| Crystal | Space group | Case | Method | Remark | Result | measured |
|---|---|---|---|---|---|---|
| cubic Si3Ge5 | P-43m, cubic | - | GFN1-xTB (tight binding) | - | arithmetic mean of the Voigt and Reuss shear moduli 37.61 GPa; VRH Young's modulus 96.47 GPa; enthalpy of mixing ΔH_mix with respect to pure Fd-3m germanium and Fd-3m silicon -46.25 meV per atom; isotropic Poisson ratio (VRH) 0.282; empirical Vickers hardness estimate 5.679 GPa; polycrystalline longitudinal sound velocity 5.595 km/s | - |
| ZrNb2Ga9 | C2/m | - | PBE | - | theoretical energy gap 0.00 eV | - |
| trigonal WTaSeTe3 | P3m1, trigonal | indium substitutional on tungsten (InW), sublattice concentration 1/4 | rev-vdW-DF2 | - | unit-cell parameter a 3.628 angstrom; lattice parameter c 13.59 angstrom; average of the 6 shortest interatomic distances from the doping site 2.860 angstrom; ΔV_atom/V_atom 3.599 % | - |
| triclinic Zn4Si3GeN8 | P1, triclinic | carbon substitutional on nitrogen (CN) (site 6 of 8), sublattice concentration 1/16 | r2SCAN | - | substitutional energy 3.73 eV | - |
| trigonal SnPtSe4 | P-3m1, trigonal | bismuth substitutional on tin (BiSn), sublattice concentration 1/4 | r2SCAN | - | DOS within ~0.4 eV of EF 0.209 states/eV per atom | - |
| rhombohedral ZrTiN2 | R-3m, rhombohedral | neutral titanium vacancy (VTi), 28 atoms/cell | PBEsol | - | DOS within ~0.4 eV of EF 0.290 states/eV per atom | - |
| tetragonal ZrNbO4 | P-4m2, tetragonal | neutral oxygen vacancy (VO) (4-fold site), 24 atoms/cell | PBE | doubtful | DOS within ~0.4 eV of EF 0.335 states/eV per atom | - |
| tetragonal Sr4BiSb | I4mm, tetragonal | (100) surface plane, 10.0 Å thin film | vdW-DF-cx | - | work function φ 1.34 eV | - |
| monoclinic Ag9In2Sn | P2/m, monoclinic | copper substitutional on silver (CuAg) (site 4 of 4), sublattice concentration 1/18 | r2SCAN | - | DOS within ~0.4 eV of EF 0.288 states/eV per atom | - |
| monoclinic In3Ga2Al3PN7 | Cm, monoclinic | - | PBEsol | - | avg. distance from P to its 4 NNs 2.290 angstrom; avg. distance from N to its 4 NNs 2.039 angstrom | - |
| triclinic Ge5Si7 | P1, triclinic | aluminum substitutional on germanium (AlGe) (site 5 of 5), sublattice concentration 1/10 | PBEsol | doubtful | substitutional energy 0.83 eV | - |
| Ac | Fm-3m | (110) surface, 9.8 Å film | LDA | doubtful: it includes the strain energy of another functional's geometry | E_surf 0.81 J m⁻² | - |
| Mg2SeTe | Pmn21 | - | PET-MAD-S 1.6 (machine-learned potential) | - | volume per atom 29.9 A^3/atom | - |
| rhombohedral GaAl2B2N5 | R3m, rhombohedral | carbon substitutional on nitrogen (CN) (site 3 of 5), 6.67% C substitution | PBE | doubtful | total spin moment ms of the cell 1 μ_B | - |
| monoclinic ZrTiO4 | P21/m, monoclinic | (010) surface plane, 5.8 Å thin film | PBEsol | - | E_surf 0.40 J m⁻² | - |
| hexagonal Li3P | P63/mmc | Ge substituting for P, under +2% of biaxial strain in the (0001) plane, 12.5% Ge | r²SCAN+D3(BJ)-ATM | doubtful | total spin moment ms of the cell 0.111 μ_B; max. atomic spin moment ms 0.024 μ_B | - |
| vacancy-ordered double perovskite Cs2SnCl6 | Fm-3m | - | r2SCAN | - | theoretical energy gap 3.16 eV | optical gap 4.66 eV (diffuse reflectance) |
| orthorhombic WHfO4 | Pmmm, orthorhombic | (010) surface plane, 10.3 Å thin film | PBEsol | - | E_surf 1.19 J m⁻² | - |
| wurtzite ZnS | P63mc | (10-10) surface, 9.7 Å film | HSE06 | - | theoretical energy gap 3.65 eV | bulk ZnS (2H, P63mc): band gap 3.91 eV (2 K, gap at Gamma) |
| rhombohedral GeSi9 | R3m, rhombohedral | phosphorus substitutional on silicon (PSi) (site 4 of 9), sublattice concentration 1/36 | PET-OMat-S (machine-learned potential) | - | substitutional energy 0.15 eV | - |
| wurtzite CdS | P63mc | (11-20) surface, 8.3 Å film | HSE06@PBE | - | VBM depth below vacuum 6.78 eV | CdS (P63mc): ionisation energy 7.21 eV |
| cubic ThPdSn | F-43m, cubic | (110) surface plane, 9.5 Å thin film | PET-OMat-S (machine-learned potential) | - | E_surf 1.21 J m⁻² | - |
| hexagonal Mg3ZnTe4 | P63mc, hexagonal | - | PET-MAD-S 1.6 (machine-learned potential) | - | volume per atom 32.4 A^3/atom | - |
| monoclinic W2V2S7Se | Pm, monoclinic | antimony substitutional on vanadium (Sb_V) (next to 6 S), sublattice concentration 1/4 | vdW-DF-cx | - | DOS within ~0.4 eV of EF 0.412 states/eV per atom | - |
| orthorhombic TaFeP | Pnma, orthorhombic | (001) surface plane, 6.9 Å thin film | PBEsol | doubtful | mean NN distance 2.336 angstrom; geometric slab thickness excluding atomic radii 5.622 angstrom; minimum distance between any two atoms 2.224 angstrom | - |
| W4Te3S5 | - | 2D sheet | PBE | doubtful | work function φ 5.06 eV | - |
| GeBiSbTe4 | - | gallium substitutional on germanium (GaGe) in a sheet, sublattice concentration 1/4 | PBE | doubtful | total spin moment ms of the cell 0.404 μ_B; max. atomic spin moment ms 0.036 μ_B | - |
| triclinic MoWO6 | P-1, triclinic | - | PET-OMat-S (machine-learned potential) | - | volume per atom 14.0 A^3/atom | - |
| rhombohedral Sn3Si4Ge7 | R3m, rhombohedral | carbon substitutional on germanium (CGe) (site 2 of 7), 14.3% C substitution | RPBE | - | theoretical E_gap (HOMO-LUMO) 0.000 eV | - |
| tetragonal Ba2FeNbO6 | P4/mmm, tetragonal | - | HSEsol | not the ground state | max. atomic spin moment ms 4.038 μ_B | - |
| zircon-type CaCrO4 | - | (110) surface plane, 7.8 Å thin film | WC | doubtful | electron affinity χ 4.95 eV | - |
| tetragonal CoNiAl2 | P4/mmm, tetragonal | (110) surface plane, 6.1 Å thin film | PBE | - | DOS within ~0.2 eV of EF 0.572 states/eV per atom; spin polarisation near the Fermi level 5.01 %; max. atomic spin moment ms 0.305 μ_B | - |